Ga4HCl6 (Pmn21): theory against experiment

### Volume
| source | value | notes |
|---|---|---|
| r²SCAN+rVV10 | 23.63 Å³/atom | calculated |
| measured | 24.18 Å³/atom | 150 K, diffraction |